1. Ba2AgB2S6 (space group C2/m): r2SCAN meta-GGA DOS near E<sub>F</sub> (about ±0.4 eV) 0.135 states/eV per atom
2. Pt<sub>2</sub>S<sub>3</sub> (space group C2/m, no. 12), P<sub>S</sub> defect (site 3 of 3), 1 out of 18: r²SCAN+D3(BJ) DOS near E<sub>F</sub> (about ±0.4 eV) 0.213 states/eV per atom
3. Ba3AlSb2SO8 (space group Cm), middle pair: r²SCAN+SOC DOS near E<sub>F</sub> (about ±0.4 eV) 0.090 states/eV per atom
4. TiIr<sub>3</sub> (space group P6<sub>3</sub>/mmc, no. 194), Nb<sub>Ti</sub> defect, 1 out of 6: DFT (PBEsol) DOS near E<sub>F</sub> (about ±0.4 eV) 0.789 states/eV per atom
5. Y6CuSe3S2 (space group C2/m): SG4 DOS near E<sub>F</sub> (about ±0.4 eV) 0.428 states/eV per atom
6. Ti<sub>3</sub>PtSe<sub>6</sub> (space group R-3, no. 148): r²SCAN+SOC (remark: doubtful: the average over energy may be far from the value at the Fermi level itself, and can even change the other way) DOS near E<sub>F</sub> (about ±0.4 eV) 0.514 states/eV per atom
7. LaRhSb<sub>2</sub> (space group C2/m, no. 12): DFT (PBEsol) DOS near E<sub>F</sub> (about ±0.4 eV) 0.731 states/eV per atom
8. Zr2Nb3Fe (space group R-3m), Co substituting for Fe, 1 in 4: r2SCAN meta-GGA DOS near E<sub>F</sub> (about ±0.4 eV) 0.861 states/eV per atom
9. YRh4Si2 (space group P42/mnm), neutral Si vacancy, 28-atom cell: HSE06 hybrid DFT DOS near E<sub>F</sub> (about ±0.4 eV) 0.477 states/eV per atom
10. La<sub>2</sub>MnAu<sub>3</sub>Ge<sub>4</sub> (space group P-4m2, no. 115): TM DOS near E<sub>F</sub> (about ±0.4 eV) 0.418 states/eV per atom, spin polarization near E<sub>F</sub> -13.99 %, largest single-site spin moment (m<sub>max</sub>) 3.740 Bohr magnetons
11. Cr3Si (space group Pm-3n), Nb substituting for Si, 1 in 8: HISS DOS near E<sub>F</sub> (about ±0.4 eV) 0.458 states/eV per atom
12. La<sub>2</sub>Pd<sub>4</sub>AgSi<sub>3</sub> (space group P-4m2, no. 115), Sb<sub>Si</sub> defect (4-fold site), 1 out of 12: HSE06 hybrid DFT DOS near E<sub>F</sub> (about ±0.4 eV) 0.419 states/eV per atom
13. La<sub>2</sub>AuAl<sub>7</sub> (space group C222, no. 21), Sn<sub>Al</sub> defect (site 5 of 5), 1 out of 21: DFT (PBEsol) DOS near E<sub>F</sub> (about ±0.4 eV) 0.412 states/eV per atom
14. infinite-layer SrCuO2 (space group P4/mmm), Ca substituting for Sr, 1 in 8: HSE06 hybrid DFT DOS near E<sub>F</sub> (about ±0.4 eV) 0.141 states/eV per atom
15. VAu<sub>6</sub>Cu (space group Pmmm, no. 47), neutral vanadium on the copper site, supercell of 32 atoms: r2SCAN meta-GGA DOS near E<sub>F</sub> (about ±0.4 eV) 0.620 states/eV per atom, spin polarization near E<sub>F</sub> 10.70 %, total spin magnetic moment of the cell 3.514 Bohr magnetons, largest single-site spin moment (m<sub>max</sub>) 2.819 Bohr magnetons
16. TaTi3Mn8Al4 (space group Pm-3m): DFT (PBEsol) DOS near E<sub>F</sub> (about ±0.4 eV) 0.734 states/eV per atom, spin polarization near E<sub>F</sub> -75.75 %, largest single-site spin moment (m<sub>max</sub>) 1.587 Bohr magnetons, MAE (positive for easy axis) 0.000 meV per atom, K<sub>u</sub> 0.000 MJ/m³, M<sub>orb</sub> for the most magnetic atomic species 0.023 Bohr magnetons
17. GeGaBiS (space group P3m1): rev-vdW-DF2 DOS near E<sub>F</sub> (about ±0.4 eV) 0.101 states/eV per atom
18. L12 VPd<sub>3</sub>: DFT (PBEsol) (remark: not the ground state) DOS near E<sub>F</sub> (about ±0.4 eV) 1.001 states/eV per atom, spin polarization near E<sub>F</sub> 76.00 %, arithmetic mean of the Voigt and Reuss shear moduli 98.21 GPa, VRH-averaged elastic modulus E 255.3 GPa, elastic stiffness c11 301.0 GPa, elastic stiffness c12 168.0 GPa [observed: VPd3 (I4/mmm): shear modulus = 75.5 GPa (ultrasonic sound velocities at 10 MHz)]
19. RuFeSi (space group Cmcm, no. 63): HSE06 hybrid DFT DOS near E<sub>F</sub> (about ±0.4 eV) 0.372 states/eV per atom, spin polarization near E<sub>F</sub> -38.48 %, largest single-site spin moment (m<sub>max</sub>) 3.124 Bohr magnetons
20. PdCuZnAl (space group P4mm, no. 99), In<sub>Zn</sub> defect, 1 out of 8: HSE06 hybrid DFT DOS near E<sub>F</sub> (about ±0.4 eV) 0.233 states/eV per atom
21. YSi2 (space group P6/mmm): WC DOS near E<sub>F</sub> (about ±0.4 eV) 0.530 states/eV per atom
22. Fe<sub>2</sub>Pd<sub>3</sub>Pt<sub>3</sub> (space group Fmmm, no. 69): DFT (PBEsol) (remark: not the ground state) DOS near E<sub>F</sub> (about ±0.4 eV) 1.088 states/eV per atom, spin polarization near E<sub>F</sub> -42.94 %, largest single-site spin moment (m<sub>max</sub>) 3.198 Bohr magnetons, MAE (positive for easy axis) -0.174 meV per atom, K<sub>u</sub> -1.966 MJ/m³, M<sub>orb</sub> for the most magnetic atomic species 0.083 Bohr magnetons
23. VFeIrPt (space group Pmmm, no. 47), Co<sub>Fe</sub> defect, 1 out of 8: r2SCAN meta-GGA (remark: doubtful) DOS near E<sub>F</sub> (about ±0.4 eV) 0.566 states/eV per atom, spin polarization near E<sub>F</sub> -65.78 %, total spin magnetic moment of the cell 12.78 Bohr magnetons, largest single-site spin moment (m<sub>max</sub>) 3.108 Bohr magnetons
24. ZrMo3S7Cl (space group P1), close pair: GFN1-xTB (tight binding) (remark: doubtful: it relaxed to a cell whose proportions differ from the given one's by over 8%) DOS near E<sub>F</sub> (about ±0.4 eV) 0.275 states/eV per atom, pair interaction energy (negative = attractive) 0.536 eV